At the r2SCAN+D4 level, C₁₄H₁₂N₂Se₄ in P1̄ shows a formation enthalpy of 0.1 eV per atom.
At the DFT (PBEsol) level, vanadium dioxide in Pa3̄ shows a magnetic moment of 0.3 μ_B/atom.
At the hybrid DFT (HSE06) level, strontium dicarbide in C2/m shows a cell volume per atom of 19 Å3/atom. Experimentally, SrC2 (I4/mmm) has a volume of 19.09 Å³/atom (diffraction).
At the PET-OMat-S (machine-learned potential) level, Ti₅Rh₃ in Im3̄m shows a speed of sound (longitudinal, polycrystalline) of 5.456 km s⁻¹, a polycrystalline transverse sound velocity of 2.489 km s⁻¹ and an elastic-constant Debye temperature TD of 337.2 K.
According to hybrid DFT (HSE06), Pb₄Ge₃Sn in Cmm2 (+2% equibiaxial strain in (100)) has a density of electronic states g(E) within roughly 0.2 eV on either side of the Fermi level of 0.221 states/eV per atom.
At the rev-vdW-DF2 level, Bi₈SeS₅ in C2/m shows a cell volume per atom of 29 Å3/atom.
According to r2SCAN+D3(BJ), C₇H₅Br₂NO₂ in P1̄ (-3% strain along [001], no Poisson relaxation) has a hole conductivity effective mass (directional harmonic mean) of 2.593 m₀.
According to DFT (r2SCAN), MgPb₃S₃Se in R3m (+3% equibiaxial strain in (0001)) has an energy at which optical absorption first reaches 10 per micrometre of 2.313 eV, a 589 nm reflectivity of 38.56 %, a RI at 589 nm of 4.253, an extinction coefficient at 589 nm of 0.308, a RI at 193 nm of 1.106 and an extinction coefficient at 193 nm of 1.593.
According to hybrid DFT (HSE06), Pb₂Hg₂S₃Te in R3m has a calculated Eg^dir of 1.154 eV.
At the DFT (PBEsol) level, CaPt2GaPb in P4/nmm (-1.6% biaxial strain in the (001) plane) shows a density of electronic states g(E) within roughly 0.2 eV on either side of the Fermi level of 0.459 states/eV per atom and a ⟨σ∥⟩ (tension positive) of -1.410 GPa.
At the MACE-MPA-0 (machine-learned potential) level, FeIr₄Zn₂Sn in P4/mmm (remark: doubtful: it relaxed to a cell whose proportions differ from the given one's by over 8%) shows a cell volume per atom of 15 Å3/atom.
According to hybrid DFT (HSE06), Ba₃C in Cmme has a density of electronic states g(E) within roughly 0.2 eV on either side of the Fermi level of 1.136 states/eV per atom.
At the r2SCAN+rVV10 level, NbIr₂ in C2/m (remark: doubtful: it includes the strain energy of another functional's geometry) shows a formation enthalpy of -0.4 eV per atom.
According to DFT (r2SCAN), Fe₂GaSi in P4/mmm has a formation enthalpy of -0.1 eV per atom.
According to DFT (PBEsol), Ru₃Zn in Imm2 has a density of electronic states g(E) within roughly 0.2 eV on either side of the Fermi level of 1.000 states/eV per atom and an average electron speed at the Fermi level of 2.978 10⁵ m/s.
According to MACE-MPA-0 (machine-learned potential), Ti₂MnIr₂PdAl₂ in P4̄m2 (+0.8% equibiaxial strain in (001)) has a cell volume per atom of 14 Å3/atom.
At the vdW-DF2 level, In₃ScO₆ in R3̄ shows an electron effective mass m* of 0.25 m₀.
At the DFT (r2SCAN) level, TaRhNiZn in I-4m2 shows a formation enthalpy of -0.4 eV per atom.
According to hybrid DFT (HSE06), InMoN₂ in R3̄m has a calculated bandgap of 0.0 eV.
According to PET-MAD-S 1.6 (machine-learned potential), Mo₁₆AgAu in C2/m has a cell volume per atom of 16 Å3/atom.
According to PET-MAD-S 1.6 (machine-learned potential), LiMgIr4Sn4 in Pmm2 (-1.5% biaxial strain in the (001) plane) has an energy difference ΔE with respect to the unstrained lattice of 4.780 meV per atom and a ⟨σ∥⟩ (tension positive) of -2.813 GPa.
According to r2SCAN+D3(BJ), C₇H₃F₂As in P2₁/m (remark: doubtful) has a hole conductivity effective mass (directional harmonic mean) of 2.817 m₀.
At the optB88-vdW level, Ti6GeSb in Pm-3 shows a calculated bandgap of 0.0 eV.
According to RPA@r2SCAN, Mo₂Ir₃Ni₃ in P6̄m2 has a formation enthalpy of -0.2 eV per atom.